DFT results

| crystal | space group | case | functional | remark | computed bandgap [eV] | measured |
|---|---|---|---|---|---|---|
| Pd5Hf | Cmmm | - | SOGGA | - | 0.00 | - |
| POF | P21 | - | revM06 | - | 7.15 | - |
| Hf₄TaSe₈Te₂ | P3m1, no. 156 | - | HSE06 | - | 0.00 | - |
| COS | R3m, no. 160 | - | LDA | - | 4.22 | - |
| NaBaVF₆ | P312, no. 149 | biaxially strained by -0.5% in the (0001) plane | sX-LDA | - | 5.18 | - |
| HfZrI4Cl2 | C2 | -1% biaxial strain in the (001) plane | OFR2 | - | 0.00 | - |
| TiTa₅Ge₃ | R3, no. 146 | biaxially strained by +0.8% in the (0001) plane | r²SCAN+SOC | - | 0.00 | - |
| C2N4O4Te3 | C2/c | +1% uniaxial strain along [100] | HSE06+D3 | - | 1.30 | - |
| Zn6S2Te3Se | P1 | at 1 GPa | BEEF-vdW | - | 1.26 | - |
| Zr₂PtSiGe | I4/m, no. 87 | at the lattice parameters of Ti₂PtSiGe | r2SCAN | - | 0.00 | - |
| SrCu2O2 | I41/amd | - | r2SCAN | - | 2.14 | band gap = 3.2 eV (p-type) |
| KTlO | C2/m, no. 12 | - | evGW@r²SCAN | - | 2.53 | - |
| K₈NaLi₃P₄ | Imm2, no. 44 | - | MS0 | - | 1.17 | - |
| PbHfO3 | Amm2 | on the lattice of PbTiO3 | HSE06 | - | 3.60 | unstrained PbHfO3 (perovskite, Pbam): band gap = 3.4 eV (optical measurement) |
| CaSe2 | Pnnm | - | CAM-B3LYP | - | 5.46 | - |
| InAl₄PSb₄ | I4̄, no. 82 | - | HSE06 | - | 1.78 | - |
| LaSb₂ | Cmmm, no. 65 | - | r²SCAN-L | - | 0.00 | LaSb2 (Cmce): band gap = 0 eV (a metal, no gap) |
| Rb₂InBiBr₆ | Fm3̄m, no. 225 | - | evGW0@r²SCAN | - | 1.68 | - |
| LaMnGe | P4/nmm, no. 129 | uniaxial strain ε = +2% along [001] | LDA | - | 0.00 | - |
| AuGa₂ | Cmce, no. 64 | - | PBEsol | - | 0.00 | AuGa2 (CaF2 type, Fm-3m): band gap = 0 eV (a metal, no gap) |
| C₆H₁₅N₃O₇ | P2₁, no. 4 | - | LDA | - | 3.64 | - |
| Ba₂Au₆Tl₅In | Pm, no. 6 | - | HISS | - | 0.00 | - |
| Co₃PdTe₈ | C2/m, no. 12 | - | PBEsol | - | 0.00 | - |
| ordered Cd₀.₅Zn₀.₅Se | Amm2, no. 38 | - | HSE06 | doubtful | 0.34 | Cd0.5Zn0.5Se (alloy, F-43m): band gap = 2.1 eV (experimental value quoted from Adachi's 2009 compilation) |